Calculated properties

According to PBEsol, Rh in Fm-3m has a volume of 13.4 Å³ per atom. When Rh (Fm-3m) is measured, the volume is 13.75 Å³/atom (diffraction).

According to PBE, Tl2ZnSiS4 in C2/m has an electron effective mass of 0.41 electron masses.

At the PBE level, Ta2CN in P-6m2 shows a density of states within about 0.2 eV of the Fermi level of 0.526 states/eV per atom and a mean Fermi velocity of 3.873 10⁵ m/s.

According to PBEsol, hexagonal La2O3 in P-3m1 (-2% biaxial strain in the (0001) plane) has a hole mass (harmonic mean over directions) of 1.287 m_e, an energy relative to the unstrained cell of 10.17 meV/atom and a mean in-plane stress, positive in tension of -5.119 GPa.

According to LDA, CuPt-ordered Ga2AsSb in R3m (on the lattice of Al2AsSb) (remark: doubtful) has a density of states within about 0.2 eV of the Fermi level of 0.024 states/eV per atom.

According to MACE-MPA-0 (machine-learned potential), GaSbO4 in P3121 has a formation energy of -1.57 eV per atom.

According to LDA, ZrHfO4 in P-4m2 (at 6 GPa) (remark: doubtful) has a hole mass (harmonic mean over directions) of 1.666 m_e.

According to rSCAN, GeSiO4 in I-4 (-2% equibiaxial strain in (001)) (remark: doubtful: it includes the strain energy of another functional's geometry) has an energy relative to the unstrained cell of 1.944 meV/atom.

According to PBE, Pb2ZrSnO6 in I4/m has a hole mass (harmonic mean over directions) of 0.834 m_e.

According to LDA, IrPS in Pmn21 has a lattice constant a of 3.602 Å, a lattice constant b of 4.524 Å, a lattice constant c of 5.626 Å, a density of 9.246 g/cm³ and a mean distance to the nearest neighbour of 2.234 Å. As measured, IrPS (pyrite type) has a density of 9.4 g/cm³ (298 K, X-ray density).

At the PBE level, Zr4Fe4Si5P2 in I4/mmm shows a largest spin moment on one atom of 0.000 μB.

According to PET-OMAD-S (machine-learned potential), InBGe in P63/mmc has a shear modulus (Hill average) of 20.46 GPa, a Young's modulus (Hill average) of 55.44 GPa, an elastic constant C11 of 189.0 GPa, an elastic constant C12 of 82.67 GPa, an elastic constant C13 of 14.70 GPa and an elastic constant C33 of 69.68 GPa.